Simulation summary

formula  space group  system  method  remark  average volume per atom [A^3/atom]  experiment
1T-SnSe2  P-3m1  -  PET-MAD-S 1.6+D3(BJ) (machine-learned potential)  -  26.1  volume = 25.74 Å³/atom (diffraction)
Ga2BP3  Imm2  P = 5 GPa  r2SCAN  -  16.3  -
TiMn2  P63/mmc  +1.5% uniaxial strain along [1-100]  PBEsol  -  12.2  unstrained TiMn2 (P63/mmc): volume = 13.27 Å³/atom (diffraction)
FeRhPtAl  Pmmm  at 4.5 GPa  optB88-vdW  -  13.9  -
Ti3Si3N8  P-6  -  PET-OMAD-S+D3(BJ) (machine-learned potential)  -  11.9  -
Y2MnAlO6  P4/mmm  -  LDA  -  9.8  -
Ni4MgS6  R-3  -  PET-OMat-S (machine-learned potential)  -  14.8  -
CoGd3Ge2  Pnma  -  PBE+U  -  23.2  -
Zr3Si3N8  P-6  -  PBEsol  -  13.5  -
Mg2TiO4  P4122  -4.5% biaxial strain in the (001) plane  AM05  -  10.3  -
cubic perovskite rubidium germanium triiodide  -  -  r2SCAN  -  41.7  volume = 43.07 Å³/atom (diffraction)
Sn8AuAg  C222  -  LDA  -  24.2  -
In3Sn  Cmmm  -0.75% biaxial strain in the (010) plane  PET-OMAD-S (machine-learned potential)  doubtful: it relaxed to a cell whose proportions differ from the given one's by over 8%  25.8  -
Ru2Si  Pnma  -  PBEsol  -  12.9  -
tetragonal tungstia  P4/ncc  -  r2SCAN  -  13.6  volume = 13.74 Å³/atom (diffraction)
Mg2SSe  Cm  -  PET-OMAD-S (machine-learned potential)  -  24.3  -
AgCuAu2Na12O8  Amm2  -  PET-OMat-S (machine-learned potential)  -  18.3  -
Ni3PtFe  I4mm  -1% (001) biaxial strain  EAM (force field)  -  11.6  -
SiGe  Pmma  +1% (001) biaxial strain  GFN1-xTB (tight binding)  -  23.3  -
alpha-anhydrous cadmium sulfate  Pmn21  -3% axial strain in the [001] direction  PBE  -  12.8  unstrained CdSO4 (Pmn21): volume = 12.12 Å³/atom (diffraction)
Sr2TiSnO6  Pmm2  at 7.5 GPa  r²SCAN+D3(BJ)-ATM  -  12.1  -
AgLi2Ge  R-3m  P = 6 GPa  r2SCAN  -  14.0  AgLi2Ge (R-3m) at ambient pressure: volume = 15.20 Å³/atom (150 K, diffraction)
ScInCu2O4  P-3m1  -  MACE-MPA-0 (machine-learned potential)  -  13.7  -
CdZn3Te4  P3m1  +1.5% uniaxial strain along [0001]  PBE+D4  -  30.0  -